{"formula": "Si2CO6", "sg": "C2", "case": "uniaxial strain ∥ [010]: +1.2%", "xc": "LDA", "volume [Å³/atom]": 10.1}
{"formula": "SnTiO4", "sg": "P63", "xc": "rigid-ion Morse (force field)", "remark": "doubtful", "volume [Å³/atom]": 26.0}
{"formula": "NbZrHfN3", "sg": "I4mm", "case": "(110)-plane biaxial strain: -2%", "xc": "GGA-PBEsol", "volume [Å³/atom]": 10.9}
{"formula": "Li8HfO6", "sg": "R-3", "xc": "GGA-PBEsol", "volume [Å³/atom]": 8.8}
{"formula": "WHfO5", "sg": "Pmm2", "case": "(001)-plane biaxial strain: -1%", "xc": "MACE-MPA-0 (machine-learned potential)", "volume [Å³/atom]": 14.5}
{"formula": "AlGa2P3", "sg": "P3m1", "xc": "LDA", "volume [Å³/atom]": 19.8}
{"formula": "TbNi4Si", "sg": "Cmmm", "case": "+0.5% biaxial strain in the (001) plane", "xc": "PET-OMat-S (machine-learned potential)", "volume [Å³/atom]": 13.7}
{"formula": "In4SbP3", "sg": "P-43m", "case": "(001)-plane biaxial strain: +4.5%", "xc": "GGA-PBEsol", "volume [Å³/atom]": 28.5}
{"formula": "tetragonal CaTiO3", "sg": "I4/mcm", "case": "+0.75% uniaxial strain along [100]", "xc": "GGA-PBE", "volume [Å³/atom]": 11.5, "experimental value": "unstrained CaTiO3 (I4/mcm): volume 11.76 Å³/atom (298 K, diffraction)"}
{"formula": "Al8AsP3Sb4", "sg": "R3m", "case": "at 3 GPa", "xc": "CHGNet 0.3.0 (machine-learned potential)", "volume [Å³/atom]": 23.7}
{"formula": "Pb3S2Se", "sg": "P-3m1", "case": "(0001)-plane biaxial strain: -2%", "xc": "PET-OMat-S (machine-learned potential)", "volume [Å³/atom]": 27.5}
{"formula": "19H-carborundum", "case": "(10-10)-plane biaxial strain: -1%", "xc": "non-SCC DFTB (tight binding)", "volume [Å³/atom]": 10.4, "experimental value": "unstrained SiC (P3m1): volume 10.34 Å³/atom (diffraction)"}
{"formula": "Ni9Pt2Fe", "sg": "P4/mmm", "case": "(110)-plane biaxial strain: +3%", "xc": "CHGNet 0.3.0 (machine-learned potential)", "volume [Å³/atom]": 12.1}
{"formula": "In4AgNi", "sg": "I422", "case": "(001)-plane biaxial strain: +0.5%", "xc": "SevenNet-0 (machine-learned potential)", "volume [Å³/atom]": 21.3}
{"formula": "ScY2LaO6", "sg": "R3", "case": "uniaxial strain ∥ [11-20]: +2%", "xc": "MACE-MPA-0 (machine-learned potential)", "volume [Å³/atom]": 14.7}
{"formula": "palladium monosilicide (PdSi)", "sg": "F-43m", "xc": "LDA", "volume [Å³/atom]": 19.1, "experimental value": "PdSi (Pnma): volume 14.51 Å³/atom (diffraction)"}
{"formula": "vanadium oxymonochloride (VOCl)", "sg": "Pmmn", "xc": "LDA", "remark": "doubtful: it relaxed to a cell whose proportions differ from the given one's by over 8%", "volume [Å³/atom]": 15.0, "experimental value": "volume 16.44 Å³/atom (diffraction)"}
{"formula": "Si3Ge2Sn", "sg": "P3m1", "case": "+2.4% biaxial strain in the (0001) plane", "xc": "GGA-PBEsol", "volume [Å³/atom]": 24.1}
{"formula": "AuAsF4", "sg": "Cmmm", "xc": "GGA-PBE", "volume [Å³/atom]": 17.8}
{"formula": "Sn2Ge5Si", "sg": "I-42m", "case": "-1% biaxial strain in the (001) plane", "xc": "GGA-PBEsol", "volume [Å³/atom]": 24.9}
{"formula": "Bi3SbS6", "sg": "R3m", "xc": "SevenNet-0+D3(BJ) (machine-learned potential)", "volume [Å³/atom]": 25.0}
{"formula": "rubidium hexafluoronickelate(IV) (Rb2NiF6)", "sg": "Fm-3m", "case": "(001)-plane biaxial strain: +1%", "xc": "GGA-PBEsol", "volume [Å³/atom]": 16.6, "experimental value": "unstrained Rb2NiF6 (Fm-3m): volume 16.83 Å³/atom (diffraction)"}
{"formula": "NbZrCN", "sg": "P4/mmm", "xc": "GGA-PBE", "volume [Å³/atom]": 11.7}
{"formula": "Al2InP2As", "sg": "P3m1", "xc": "GGA-PBEsol", "volume [Å³/atom]": 22.9}